PET-MAD-S 1.6 (machine-learned potential) predicts that rhombohedral SnGeSeTe (R3m) (remark: doubtful: it relaxed to a cell whose proportions differ from the given one's by over 8%) has an arithmetic mean of the Voigt and Reuss shear moduli of 18.31 GPa, an aggregate Young's modulus Y (VRH) of 44.96 GPa, an elastic stiffness constant C$_{11}$ of 68.85 GPa, an elastic stiffness constant C$_{12}$ of 16.55 GPa, an elastic stiffness constant C$_{13}$ of 20.90 GPa and an elastic stiffness constant C$_{33}$ of 24.52 GPa.
PBEsol predicts that hexagonal LiFeN (P6$_{3}$mc) has an arithmetic mean of the Voigt and Reuss shear moduli of 46.55 GPa, an aggregate Young's modulus Y (VRH) of 122.0 GPa, an elastic stiffness constant C$_{11}$ of 298.8 GPa, an elastic stiffness constant C$_{12}$ of 161.2 GPa, an elastic stiffness constant C$_{13}$ of 37.39 GPa and an elastic stiffness constant C$_{33}$ of 100.7 GPa.
SevenNet-l3i5 (machine-learned potential) predicts that CrNi3 (P-6m2) has an arithmetic mean of the Voigt and Reuss shear moduli of 72.56 GPa, an aggregate Young's modulus Y (VRH) of 198.7 GPa, an elastic stiffness constant C$_{11}$ of 367.9 GPa, an elastic stiffness constant C$_{12}$ of 236.7 GPa, an elastic stiffness constant C$_{13}$ of 159.7 GPa and an elastic stiffness constant C$_{33}$ of 424.2 GPa.
EAM (force field) predicts that L12 PtAu$_{3}$ (Pm-3m) has an arithmetic mean of the Voigt and Reuss shear moduli of 9.75 GPa, an aggregate Young's modulus Y (VRH) of 28.58 GPa, an alloy formation energy referenced to the Fm-3m phases of platinum and gold of 24.44 meV/atom, a Hill-averaged Poisson ratio of 0.466, a polycrystalline P-wave velocity of 2.855 km/s and a transverse sound velocity v$_{t}$ of the polycrystalline aggregate of 0.718 km/s.
PET-OMat-S (machine-learned potential) predicts that tetragonal TiVN$_{2}$ (P4/mmm) has an arithmetic mean of the Voigt and Reuss shear moduli of 156.1 GPa, an aggregate Young's modulus Y (VRH) of 395.2 GPa, an elastic stiffness constant C$_{11}$ of 483.2 GPa, an elastic stiffness constant C$_{12}$ of 223.9 GPa, an elastic stiffness constant C$_{13}$ of 143.7 GPa and an elastic stiffness constant C$_{33}$ of 545.9 GPa.
PET-OMat-S (machine-learned potential) predicts that monoclinic Pb$_{6}$C$_{4}$SnGe (C2) has an arithmetic mean of the Voigt and Reuss shear moduli of 26.78 GPa, an aggregate Young's modulus Y (VRH) of 69.28 GPa, a maximum phonon frequency at Γ (simulation cell) of 427.4 cm^-1, an excess enthalpy over a mechanical mixture of C2221 Pb$_{3}$C$_{2}$Ge and C2221 Pb$_{3}$C$_{2}$Sn of 6.519 meV/atom, a Hill-averaged Poisson ratio of 0.293 and a polycrystalline P-wave velocity of 3.298 km/s.
Stillinger-Weber (force field) gives Hg2ZnSTe2 (Imm2) an arithmetic mean of the Voigt and Reuss shear moduli of 16.78 GPa, an aggregate Young's modulus Y (VRH) of 45.70 GPa, a Hill-averaged Poisson ratio of 0.362, a polycrystalline P-wave velocity of 3.256 km/s, a transverse sound velocity v$_{t}$ of the polycrystalline aggregate of 1.516 km/s and a Debye temperature from elastic constants of 166.2 K.
PET-OMat-S (machine-learned potential) predicts that trigonal TiNbCN (P3m1) has an arithmetic mean of the Voigt and Reuss shear moduli of 108.7 GPa, an aggregate Young's modulus Y (VRH) of 284.9 GPa, an elastic stiffness constant C$_{11}$ of 444.8 GPa, an elastic stiffness constant C$_{12}$ of 153.1 GPa, an elastic stiffness constant C$_{13}$ of 106.2 GPa and an elastic stiffness constant C$_{33}$ of 648.6 GPa. Experiment gives TiNbCN (alloy, Fm-3m) a Young's modulus of 460 GPa (sound velocity).